First-principles data

With DFT-PBEsol, we obtain for tetragonal titanium chromium carbide (TiCrC$_{2}$) in P4/mmm, No. 123 (remark: doubtful) a Debye temperature from elastic wave velocities of 924.7 K.
With PET-OMAD-S (machine-learned potential), we obtain for orthorhombic Ga$_{3}$NPAs in Imm2, No. 44 a Debye temperature from elastic wave velocities of 387.5 K.
Calculations on pyrite-type tin(IV) oxide in Pa-3, No. 205 with PET-OMat-S+D3(BJ) (machine-learned potential) yield a Debye temperature from elastic wave velocities of 551.0 K. In the lab, SnO2 (P42/mnm) shows a Debye temperature of 555 K (single crystal, from elastic constants, from ultrasonic elastic constants).
With DFT-PBEsol, we obtain for orthorhombic ordered Sr$_{0.5}$Ca$_{0.5}$H$_{2}$ in Pmn2$_{1}$, No. 31 a Debye temperature from elastic wave velocities of 448.3 K.
With DFT-r2SCAN, we obtain for trigonal TiSiC$_{2}$ in P3m1, No. 156 a Debye temperature from elastic wave velocities of 737.7 K.
With SevenNet-0 (machine-learned potential), we obtain for monoclinic In$_{6}$P$_{3}$AsSb$_{2}$ in Pm, No. 6 a Debye temperature from elastic wave velocities of 188.1 K.
Calculations on Sn2Ge3Si3 in Pm with PET-OMat-S (machine-learned potential) yield a Debye temperature from elastic wave velocities of 324.2 K.
With DFT-PBEsol, we obtain for tetragonal vanadium titanium carbide (VTiC$_{2}$) in P4/mmm, No. 123 a Debye temperature from elastic wave velocities of 977.4 K.
Calculations on anti-Ruddlesden-Popper Sr$_{4}$Sb$_{2}$O with RPBE yield a Debye temperature from elastic wave velocities of 254.6 K.
With MACE-MPA-0 (machine-learned potential), we obtain for cubic Nb-Mo compound NbMo in Pm-3m, No. 221 a Debye temperature from elastic wave velocities of 361.4 K. As measured, Nb0.5Mo0.5 (alloy, bcc, Im-3m) has a Debye temperature of 380 K (calorimetric).
Calculations on orthorhombic tantalum iridium oxide (TaIrO$_{4}$) in Cmmm, No. 65 with DFT-r2SCAN yield a Debye temperature from elastic wave velocities of 354.2 K.
With GFN1-xTB (tight binding), we obtain for omega-phase titanium a Debye temperature from elastic wave velocities of 389.4 K. Experimentally, Ti (hcp, P63/mmc) has a Debye temperature of 430 K.
With DFT-PBEsol, we obtain for monoclinic Sc$_{2}$GeSiO$_{7}$ in Cm, No. 8 a Debye temperature from elastic wave velocities of 570.9 K.
With DFT-PBEsol, we obtain for rhombohedral indium aluminum oxide (InAlO$_{3}$) in R3c, No. 161 a Debye temperature from elastic wave velocities of 618.2 K.
With PBE+D3(BJ), we obtain for rhombohedral ordered In$_{0.8}$Ga$_{0.2}$P$_{0.4}$Sb$_{0.6}$ in R3m, No. 160 (remark: doubtful) a Debye temperature from elastic wave velocities of 202.9 K.
Calculations on Al2BAs3 in P3m1 with DFT-PBE yield a Debye temperature from elastic wave velocities of 417.5 K.